PBEsol predicts that tetragonal perovskite TiPbO3 (+1% biaxial strain in the (001) plane) (remark: doubtful) has a c of 4.138 angstrom and an ε_⊥ (normal to the (001) plane) of -2.801 %. When unstrained TiPbO3 (tetragonal perovskite, P4mm) is measured, a = 3.903, c = 4.154 Å (293 K).
MACE-MPA-0 (machine-learned potential) gives Pt2GeSi (P4mm) (remark: without LO-TO splitting) a highest phonon wavenumber at q = 0 (without LO–TO splitting) of 305 cm-1.
AM05 gives omega-Ti a single-crystal elastic constant C13 of 55.33 GPa, a single-crystal elastic constant C33 of 261.3 GPa, a single-crystal elastic constant C44 of 57.01 GPa, a Poisson's ratio ν_H in the Hill approximation of 0.266, a longitudinal sound velocity v_l (polycrystalline) of 6.507 km s⁻¹ and a transverse wave speed c_T in a polycrystalline solid of 3.673 km s⁻¹. As measured, it has a C13 of 60.8 GPa (300 K, measured polycrystal stiffness), a C33 of 228.4 GPa (300 K, measured polycrystal stiffness) and a C44 of 70.5 GPa (300 K, measured polycrystal stiffness). As measured, Ti (P63/mmc) has a longitudinal speed of sound of 6.1 km/s (isotropic) and a transverse speed of sound of 3.12 km/s. As measured, Ti (α (hcp), P63/mmc) has a Poisson's ratio of 0.33 (293 K).
PBEsol gives antifluorite Na2Te (-1.6% uniaxial strain along [110]) a bulk modulus B_0 of 21 GPa.
PBEsol gives AlNaSi (P4/nmm) (at 2 GPa) a single-crystal elastic constant C33 of 84.08 GPa, a single-crystal elastic constant C44 of 25.33 GPa, a Poisson's ratio ν_H in the Hill approximation of 0.308, a longitudinal sound velocity v_l (polycrystalline) of 6.119 km s⁻¹, a transverse wave speed c_T in a polycrystalline solid of 3.222 km s⁻¹ and a Debye temperature (elastic) of 397.8 K. Experiment gives AlNaSi (tetragonal anti-PbFCl type, P4/nmm) at ambient pressure a Debye temperature of 385 K (calorimetric, low-temperature heat capacity).
PET-OMat-S+D3(BJ) (machine-learned potential) predicts that Mg2SrSb2 (P-3m1) (+2% biaxial strain in the (0001) plane) has a strain energy of 6.448 meV per atom and an average in-plane stress (tensile positive) of 1.690 GPa.
AM05 predicts that AlBN2 (P3m1) (+1.2% biaxial strain in the (10-10) plane) has a calculated band gap E_g of 3.92 eV.
PBE gives hexagonal close-packed Lu (at 4 GPa) a minimum optical phonon frequency ω_min at the Γ point (imaginary modes negative) of 75.36 cm-1.
PET-OMat-S+D3(BJ) (machine-learned potential) predicts that ScAlGaN3 (P3m1) has an enthalpy of formation of -1.19 eV/atom.
r2SCAN gives H-phase AlTi2C (+2% biaxial strain in the (0001) plane) an atomic volume of 14.3 Å³/atom.
MACE-MPA-0 (machine-learned potential) predicts that CaRu2P2 (I4/mmm) has an atomic volume of 16.4 Å³/atom.
PBEsol gives zinc-blende InP (F-43m) (at 3 GPa) a Poisson's ratio ν_H in the Hill approximation of 0.325, a longitudinal sound velocity v_l (polycrystalline) of 4.974 km s⁻¹, a transverse wave speed c_T in a polycrystalline solid of 2.534 km s⁻¹ and a Debye temperature (elastic) of 291.7 K. In the lab, InP (F-43m) at ambient pressure shows a longitudinal speed of sound of 5.13 km/s. In the lab, InP (zincblende, F-43m) shows a Poisson's ratio of 0.369 (single crystal, 300 K, stress and transverse strain within {111} plane, from measured elastic constants, ultrasonic wave velocities). In the lab, InP (zincblende, F-43m) at ambient pressure shows a transverse speed of sound of 3.1 km/s (300 K) and a Debye temperature of 321 K (0 K).
optB86b-vdW gives LiGa (Fd-3m) (remark: doubtful) a DOS near E_F (about ±0.2 eV) of 0.129 states/eV per atom.
PBE gives Pb3BaSe4 (Pm-3m) a n_e − n_o of 0.000.
PBE predicts that omega-Zr (P6/mmm) has a minimum optical phonon frequency ω_min at the Γ point (imaginary modes negative) of 62.87 cm-1.
PBEsol predicts that SbAlP2 (P3m1) has an enthalpy of formation of -0.03 eV/atom.